Computed values

We ran PET-OMAD-S (machine-learned potential) on tetragonal Ta3TiVC5 (I4mm, tetragonal) and found that its volume per atom is 10.4 A^3/atom.
When PuMn2Si2 (I4/mmm) is calculated with CHGNet 0.3.0 (machine-learned potential), the volume per atom is 14.8 A^3/atom.
When YAsS4 (P-1) is calculated with r2SCAN+D3(BJ), the volume per atom is 24.4 A^3/atom.
When Mg2LaY2 (Cmcm) is calculated with GGA-PBEsol, the volume per atom is 28.7 A^3/atom.
When monoclinic CsNaGeF6 (C2, monoclinic) is calculated with r²SCAN, the volume per atom is 18.8 A^3/atom.
We ran r²SCAN on IrNiCuAl3 (P4mm) and found that its volume per atom is 12.7 A^3/atom.
We ran GGA-PBEsol on TbAu2Si2 (I4/mmm) and found that its volume per atom is 18.1 A^3/atom.
We ran GGA-PBEsol on Ag2SnSTe2 (Cmc21) and found that its volume per atom is 29.1 A^3/atom.
When delafossite copper(I) gallium oxide is calculated with r2SCAN+D4, the volume per atom is 10.8 A^3/atom. Experimentally, it has a volume of 11.32 Å³/atom (diffraction).
We ran GGA-PBEsol on orthorhombic Ag2FeSnS4 (Pmn21, orthorhombic) (remark: not the ground state) and found that its volume per atom is 22.0 A^3/atom. When Ag2FeSnS4 (I-42m) is measured, the volume is 22.57 Å³/atom (diffraction).
We ran r²SCAN on monoclinic SrZrAs2O8 (C2/m, monoclinic) and found that its volume per atom is 15.0 A^3/atom.
When Co2Ni2InSnSb2 (Pmm2) is calculated with vdW-DF-cx, the volume per atom is 17.0 A^3/atom.
We ran HSE on orthorhombic Sr2PtH6 (Cmce, orthorhombic) and found that its volume per atom is 12.2 A^3/atom.
We ran SevenNet-0 (machine-learned potential) on tetragonal BaPb3SeS3 (I4/mmm, tetragonal) and found that its volume per atom is 29.6 A^3/atom.
We ran GGA-PBEsol on orthorhombic Zn2GaNO2 (Cmc21, orthorhombic) and found that its volume per atom is 11.7 A^3/atom.
When monoclinic RuCuO4 (P21/c, monoclinic) is calculated with SevenNet-0 (machine-learned potential), the volume per atom is 10.5 A^3/atom.